Task: estimate the EAM (force field) result for Al<sub>3</sub>Co<sub>4</sub>Ti in I4/mmm, no. 139 (at 9 GPa).
Answer: mean atomic volume 12.7 Å³/atom

Q: What does HSE06 give for W<sub>7</sub>Ta in Immm, no. 71?
A: The mean atomic volume is 16.0 Å³/atom.

Task: estimate the PBEsol result for Mn<sub>3</sub>Nb<sub>2</sub>Zr in I4/mmm, no. 139.
Answer: mean atomic volume 14.3 Å³/atom

Q: What does PBEsol give for ordered AlP<sub>0.5</sub>As<sub>0.5</sub> in R3m, no. 160 (biaxially strained by -2.4% in the (10-10) plane)?
A: The mean atomic volume is 21.0 Å³/atom.

Q: What does HSE06 give for PbTlIBr<sub>2</sub> in Cmc2<sub>1</sub>, no. 36?
A: The mean atomic volume is 38.4 Å³/atom.

Task: estimate the r2SCAN result for CrMo<sub>2</sub>W<sub>2</sub>C<sub>5</sub> in Amm2, no. 38 (biaxially strained by -4.5% in the (001) plane).
Answer: mean atomic volume 9.4 Å³/atom

Q: What does r2SCAN give for HfZrTi2Si8 in Pm (+0.8% biaxial strain in the (100) plane)?
A: The mean atomic volume is 15.6 Å³/atom.

Q: What does SOGGA give for Nb2Au4Cd3 in P-3m1?
A: The mean atomic volume is 17.8 Å³/atom.

Q: What does r2SCAN give for Pb<sub>6</sub>AgBa in P4/mmm, no. 123?
A: The mean atomic volume is 33.6 Å³/atom.

Task: estimate the r2SCAN+D3(BJ) result for Ta<sub>2</sub>PtS<sub>4</sub>Se<sub>2</sub> in C2/m, no. 12 (at 1.5 GPa).
Answer: mean atomic volume 19.5 Å³/atom

Q: What does AM05 give for GaIr<sub>2</sub>Ti in Fm-3m, no. 225?
A: The mean atomic volume is 14.1 Å³/atom.

Task: estimate the MACE-MPA-0 (machine-learned potential) result for scandium monosilicide (ScSi) in Pnma, no. 62.
Answer: mean atomic volume 18.0 Å³/atom

Task: estimate the r2SCAN result for Sn4Mg2S3Se3 in C2/m (at 6 GPa).
Answer: mean atomic volume 21.9 Å³/atom

Task: estimate the r2SCAN+D3(BJ) result for anorpiment (As2S3) in P-1.
Answer: mean atomic volume 24.6 Å³/atom
Experimentally, it has a volume of 24.42 Å³/atom (diffraction).

Task: estimate the r2SCAN-L result for ScAgSiSe<sub>4</sub> in I-4, no. 82.
Answer: mean atomic volume 26.1 Å³/atom

Q: What does BEEF-vdW give for Ag<sub>2</sub>PtMn in P4/mmm, no. 123 (at 2.5 GPa)?
A: The mean atomic volume is 16.6 Å³/atom.